With AM05, we obtain for the orthorhombic PdNiSi₂(010) surface (Pmc2₁) (d_slab = 17.8 Å) (remark: doubtful: it includes the strain energy of another functional's geometry) a surface energy of 2.05 J/m2.
With PBEsol, we obtain for orthorhombic ScTaFe (Fmmm) a volume of 16.4 Å³/atom.
Calculations on the Nb(001) surface (d_slab = 11.6 Å) with PBE yield a work function of 3.56 eV. In the lab, it shows a work function of 4.02 eV (bcc, single crystal, (001) face).
With PBE, we obtain for a palladium-for-iridium substitution in A15 Ti₃Ir (1 in every 8 substituted) a substitution energy of 0.87 eV.
Calculations on the tetragonal SrNi₂Ge₂(100) surface (I4/mmm) (d_slab = 8.4 Å) with PET-OMat-S (machine-learned potential) yield a surface energy of 0.92 J/m2.
Calculations on a 2D form of AlGaSe₂ with LAK (remark: doubtful: it includes the strain energy of another functional's geometry) yield an energy of mixing from GaSe and AlSe as such sheets of -17.05 meV/atom.
With PBEsol, we obtain for wurtzite CdSe (P6₃mc) a volume of 28.7 Å³/atom. When it is measured, the volume is 28.05 Å³/atom (diffraction).
With PBE, we obtain for the monoclinic Ag₂BrI(100) surface (C2/m) (d_slab = 19.2 Å) (remark: doubtful: the cells may differ in a second way, such as a distortion that only some of them made, so their differences needn't come from the stated change) an electron affinity of 4.31 eV.